Simulation summary

At the SevenNet-0 (machine-learned potential) level, a sheet of InGaO₂ (remark: doubtful: it includes the strain energy of another functional's geometry) shows a formation energy from the elements of -1.23 eV atom⁻¹.

At the PBE+D3(BJ) level, a sheet of indium monosulfide (bilayer, 180° twist, S on top of S) shows a bilayer binding energy of 0.178 J m-2.

At the DFT-PBE level, TiNbMo₂ (C2/m) shows a formation energy from the elements of -0.07 eV atom⁻¹.

At the WC level, Li₂Ag₃Au₃ (P6̄m2) (superlattice period 1 + 1) shows a N(E) within ~0.4 eV of EF of 0.255 states/eV per atom.

At the DFT-r2SCAN level, a sheet of Ga₂SeS (2L, parallel, top-layer Se over bottom-layer S) (remark: doubtful) shows an electron affinity χ of 4.04 eV.

At the DFT-PBE level, Ir₂Cu₃Ni₃ (P2/c) (superlattice period 2 + 2) shows a formation energy from the elements of 0.08 eV atom⁻¹.

At the optB88-vdW level, Ru₄Zn₂SnGe (P4/mmm) (superlattice period 2 + 2) shows a N(E) within ~0.4 eV of EF of 0.994 states/eV per atom.

According to rVV10, a sheet of chromium diselenide (2L, θ = 180°, Se atop Cr) has a vacuum work function of 5.71 eV.

According to PBE+D3(BJ), a sheet of InGaSe2 (two layers, turned 180°, Se over Se) has an a of 3.894 Å, a nearest-neighbor distance averaged over all atoms of 2.574 Å, a vertical distance between the top and bottom atoms of 13.97 Å and a centre-to-centre interlayer spacing of 8.843 Å.

According to PW91, MgCdZn2O4 (P3m1) (1 + 1 superlattice) has an electron band mass of 0.17 m0.

At the PET-OMat-S+D3(BJ) (machine-learned potential) level, WSeS (P-3m1) (4 + 4 superlattice) shows a shear modulus (VRH average) of 38.61 GPa, a modulus of elasticity (Hill average) of 95.02 GPa and a Poisson's ratio (Voigt–Reuss–Hill average) of 0.231.

According to PBEsol+D3(BJ), a sheet of Bi2S3 (two layers, parallel, S over S) has a bilayer binding energy of 0.384 J m-2.

At the DFT-PBEsol level, Ge2NbSiC2Sn2 (P3m1) (2 + 2 superlattice) shows a volume per atom of 18.7 A^3/atom.

Measurements on SbSI (Pnma) find a volume of 29.73 Å³/atom (diffraction). According to PET-OMat-S+D3(BJ) (machine-learned potential), antimony sulfoiodide (Pnma) has a volume per atom of 28.9 A^3/atom.

According to PBE+D3(BJ), NbWS₂Te₂ (R3m) (superlattice period 2 + 2) (remark: doubtful) has a N(E) within ~0.4 eV of EF of 0.441 states/eV per atom.

At the LDA (VWN) level, Pt2NiPdGe4 (Pm) (1 + 1 superlattice) shows a N(E) within ~0.4 eV of EF of 0.326 states/eV per atom.

When GaP (F-43m) is measured, the Knoop hardness is 9.45 GPa (25 g load, varies by ±1550 MPa with indenter orientation), the longitudinal speed of sound is 6.32 km/s (298 K), the transverse speed of sound is 3.75 km/s and the Debye temperature is 446 K (sphalerite). At the GFN1-xTB (tight binding) level, gallium phosphide shows a Vickers hardness (empirical model) of 5.958 GPa, a longitudinal wave speed cL in a polycrystal of 5.717 km s⁻¹, a transverse wave speed cT in a polycrystalline solid of 3.261 km s⁻¹ and a Debye characteristic temperature from elastic data of 382.0 K.

At the MACE-MPA-0 (machine-learned potential) level, FeSeS (Pmn2₁) shows a volume per atom of 14.8 A^3/atom.

According to DFT-PBEsol, Zr₂NiPtGe₂ (P4̄m2) (superlattice period 1 + 1) has a formation energy from the elements of -0.92 eV atom⁻¹.

At the DFT-r2SCAN level, CdHgZn₂S₂Se₂ (P3m1) (superlattice period 2 + 2) shows an electron band mass of 0.12 m0.

According to LDA (VWN), MnCoAs₄ (P2/m) has a N(E) within ~0.4 eV of EF of 0.481 states/eV per atom, a DOS spin polarization near EF of -34.03 % and a maximum local spin moment of 0.545 μ_B.

At the SCAN level, a sheet of InGaS₂ (remark: doubtful: it includes the strain energy of another functional's geometry) shows a formation energy from the elements of -0.70 eV atom⁻¹.

According to DFT-PBEsol, Fe₂CoPt₃NiRh (Pmm2) (superlattice period 1 + 1) has a net magnetic moment μ of 1.29 μ_B/atom.

At the DFT-PBE level, BaZnNF (P4/nmm) shows an a of 3.833 Å, a lattice parameter c of 9.026 Å, a ρ_calc of 5.902 g/cm3, a nearest-neighbor distance averaged over all atoms of 2.395 Å and an avg. distance from Ba to its 4 NNs of 2.595 Å.